First-principles data

PBE+D3(BJ) gives monoclinic ZrHf<sub>2</sub>Se<sub>4</sub>Te<sub>2</sub> in C2/m, monoclinic a mean atomic volume of 26.0 Å3/atom. PW91+U predicts that tetragonal TiLaO<sub>2</sub>Se in P4/mmm, tetragonal has a mean atomic volume of 16.9 Å3/atom. MACE-MPA-0 (machine-learned potential) predicts that orthorhombic SnTiCa<sub>2</sub>O<sub>6</sub> in Pmm2, orthorhombic has a mean atomic volume of 13.1 Å3/atom. PET-OMAD-S (machine-learned potential) predicts that hexagonal tungsten mononitride in P6<sub>3</sub>mc, hexagonal (started as P63mc) has a mean atomic volume of 10.0 Å3/atom. Experimentally, WN (P-6m2) has a volume of 10.23 Å³/atom (diffraction). PBEsol predicts that A15 V3Si in Pm-3n has a mean atomic volume of 12.6 Å3/atom. As measured, it has a volume of 13.24 Å³/atom (diffraction). CHGNet 0.3.0 (machine-learned potential) gives rutile-type ZrO2 in P42/mnm a mean atomic volume of 13.3 Å3/atom. Experimentally, ZrO2 (P21/c) has a volume of 11.73 Å³/atom (298 K, diffraction). PBE gives trigonal AlGaScN<sub>3</sub> in P3m1, trigonal a mean atomic volume of 9.9 Å3/atom. rigid-ion Morse (force field) gives CoZnO2 in Cm a mean atomic volume of 11.8 Å3/atom. PET-MAD-S 1.6 (machine-learned potential) predicts that Sr2NCl in R-3m has a mean atomic volume of 23.2 Å3/atom. In experiments on it, the volume is 22.81 Å³/atom (diffraction). MACE-MPA-0 (machine-learned potential) predicts that orthorhombic AlGa<sub>5</sub>As<sub>6</sub> in C222, orthorhombic (+2% biaxial strain in the (001) plane) has a mean atomic volume of 24.0 Å3/atom. PET-MAD-S 1.6 (machine-learned potential) gives orthorhombic CuInO in Cmme, orthorhombic (at 6 GPa) a mean atomic volume of 14.5 Å3/atom. MACE-MPA-0 (machine-learned potential) predicts that NiSi2 in Fm-3m has a mean atomic volume of 13.5 Å3/atom. As measured, NiSi2 (Fm-3m) has a volume of 13.17 Å³/atom (diffraction). PBE predicts that tetragonal SnSi<sub>4</sub>Ge<sub>5</sub> in I-4m2, tetragonal (+1% uniaxial strain along [001]) has a mean atomic volume of 23.6 Å3/atom. PET-OMat-S (machine-learned potential) gives orthorhombic AlCaAgAs<sub>2</sub> in Pmmm, orthorhombic a mean atomic volume of 27.7 Å3/atom. PBE predicts that cubic BiLa<sub>4</sub>Sb<sub>3</sub> in Pm-3m, cubic has a mean atomic volume of 35.6 Å3/atom. PBEsol predicts that NiCu in Fdd2 has a mean atomic volume of 10.8 Å3/atom. LDA gives trigonal SnIn<sub>2</sub>Ag<sub>3</sub>Au<sub>3</sub> in P3m1, trigonal a mean atomic volume of 21.2 Å3/atom. r2SCAN predicts that Sb in Im-3m has a mean atomic volume of 26.9 Å3/atom. As measured, Sb (R-3m) has a volume of 30.14 Å³/atom (diffraction). r2SCAN predicts that tetragonal rubidium tetrachloropalladate(II) in P4/mmm, tetragonal has a mean atomic volume of 32.6 Å3/atom. PET-OMat-S (machine-learned potential) predicts that trigonal NiPt<sub>2</sub>Rh in P3m1, trigonal has a mean atomic volume of 14.3 Å3/atom. rev-vdW-DF2 gives cubic nickel in Fm-3m, cubic a mean atomic volume of 10.6 Å3/atom. In the lab, it shows a volume of 10.94 Å³/atom (diffraction). LDA predicts that C15 ZrZn2 in Fd-3m (at 5 GPa) has a mean atomic volume of 14.9 Å3/atom. In experiments on ZrZn2 (Fd-3m) at ambient pressure, the volume is 16.86 Å³/atom (diffraction). PBEsol predicts that rhombohedral Sn<sub>4</sub>SeTe<sub>3</sub> in R-3m, rhombohedral has a mean atomic volume of 30.4 Å3/atom. PBEsol predicts that bcc elemental potassium has a mean atomic volume of 70.7 Å3/atom. When it is measured, the volume is 75.62 Å³/atom (diffraction). PBEsol gives monoclinic tellurium in C2/m, monoclinic a mean atomic volume of 31.2 Å3/atom. Measurements on Te (P3121) find a volume of 34.00 Å³/atom (diffraction). PBEsol predicts that orthorhombic VNbTi<sub>2</sub>O<sub>8</sub> in Cmm2, orthorhombic (at 3 GPa) has a mean atomic volume of 10.4 Å3/atom. PBE gives orthorhombic CoTmCsS<sub>3</sub> in Cmcm, orthorhombic a mean atomic volume of 26.6 Å3/atom. PBE predicts that trigonal Ru<sub>2</sub>ZrBa<sub>3</sub>O<sub>9</sub> in P-3m1, trigonal has a mean atomic volume of 13.7 Å3/atom. In the lab, Ru2ZrBa3O9 (P63/mmc) shows a volume of 13.76 Å³/atom (diffraction). MACE-MPA-0 (machine-learned potential) predicts that SnGe2 in C2/m (+1% biaxial strain in the (001) plane) has a mean atomic volume of 27.3 Å3/atom. GFN1-xTB (tight binding) predicts that bulk Janus 3R-MoSSe (+1% uniaxial strain along [11-20]) has a mean atomic volume of 18.8 Å3/atom. MACE-MPA-0 (machine-learned potential) gives orthorhombic Pd<sub>3</sub>PbS<sub>4</sub> in Pmmm, orthorhombic a mean atomic volume of 22.3 Å3/atom. PBE predicts that rhombohedral HgZnSTe in R3m, rhombohedral has a mean atomic volume of 28.1 Å3/atom.